BeTlSbCl₆ (P3), 2D sheet, layer number N = 1 by DFT (LDA) (remark: doubtful) -> electron affinity 1.64 eV
PdP₂S₆ (C2) by DFT (r2SCAN) -> calculated smallest direct gap 1.039 eV
η2-AlCu (C2/m), Ga dopant on an Al site (GaAl) (next to 5 Al and 6 Cu), site fraction 1/15 by hybrid DFT (HSE06) -> substitution energy 0.20 eV
HfTa₂WSi₂ (Fmm2), neutral Si on the Ta site (SiTa), 36-atom supercell by DFT (r2SCAN) -> density of states within about 0.4 eV of the Fermi level 0.545 states/eV per atom
(001) α-cristobalite GeO₂ surface, film 10.8 angstroms in thickness by r2SCAN+D3(BJ) -> ionization potential 8.34 eV
(100) CaFeSn₃ surface (I4mm), film 4.7 angstroms in thickness by SCAN+rVV10 -> magnetic moment 0.54 μB/atom
(001) TaMoB surface (Cmcm), film 7.9 angstroms in thickness by BEEF-vdW -> density of states within about 0.2 eV of the Fermi level 0.710 states/eV per atom
Ni₂Ge (P6₃/mmc), Zr dopant on a Ni site (ZrNi) (14-fold site), site fraction 1/24 by DFT-PBEsol -> density of states within about 0.4 eV of the Fermi level 0.574 states/eV per atom
Ti₃Ni₄As₄ (I4̄2m), neutral Ni on the Ti site (NiTi) (site 2 of 2), 33-atom supercell by hybrid DFT (HSE06) -> net spin moment of the cell 2 μB, largest spin moment on one atom 1.091 μB
(110) C49-TiSi₂ surface, film 6.8 angstroms in thickness by DFT-PBEsol -> work function 3.38 eV [experiment: TiSi2 (Fddd): work function = 3.95 eV]
Ir₂Cu₃Al₃ (P3m1), neutral Ir vacancy (VIr) (next to 6 Al and 5 Cu), vs. pure elements, 32 atoms/cell by vdW-DF (remark: doubtful: it includes the strain energy of another functional's geometry) -> formation energy 1.68 eV
(100) ZrPd₂Cu surface (I4/mmm), film 3.9 angstroms in thickness by BEEF-vdW -> work function 4.37 eV
(110) Ti₄MoCo₃ surface (P4/mmm), film 4.3 angstroms in thickness by PET-OMat-S (machine-learned potential) -> surface energy 1.87 J/m2
La2Pt4Ga3Si (C222), Ge substituting for Ga (5-fold site), 1 in 9 by DFT (r2SCAN) -> substitution energy 0.05 eV
(100) In₂AlAs₃ surface (C2), film 18.9 angstroms in thickness by DFT-PBEsol -> calculated smallest direct gap 0.765 eV
(100) HgS surface (Pmmn), film 4.2 angstroms in thickness by hybrid DFT (HSE06) -> mean distance to the nearest neighbour 2.410 Å, distance between the film's outermost nuclei 2.411 Å, shortest distance between two atoms 2.402 Å
(101̄0) NiSn₃ surface (P6₃/m), film 12.2 angstroms in thickness by DFT (r2SCAN) -> surface energy 0.39 J/m2
CsRbBr₂F₁₂ (R3̄m) by DFT (r2SCAN) (remark: doubtful) -> hole mass (harmonic mean over directions) 8.710 m_e
ScGaO₃ (P6₃/mmc), neutral H interstitial (Hᵢ), 30-atom supercell by vdW-DF-C09 -> calculated widest gap near the Fermi level 2.057 eV, calculated gap between filled and empty levels 0.000 eV
HfZr2TiS8, sheet by hybrid DFT (HSE06) -> ionization potential 6.92 eV
UNiSn (F4̄3m) by DFT-PBEsol -> lattice constant a 6.296 Å [experiment: a = 6.39 Å (diffraction)]
MgWRh2 (P4/mmm), (110) surface, 10.1 Å film by HISS -> calculated band gap 0.00 eV
Co2PtNiAl2 (P4mm), (110) surface, 7.9 Å film by vdW-DF2 (remark: doubtful: it includes the strain energy of another functional's geometry) -> surface energy 1.39 J/m2
YPdNiIn, (110) film, about 9 Å thick, with Pb for the outermost In by hybrid DFT (HSE06) -> calculated band gap 0.00 eV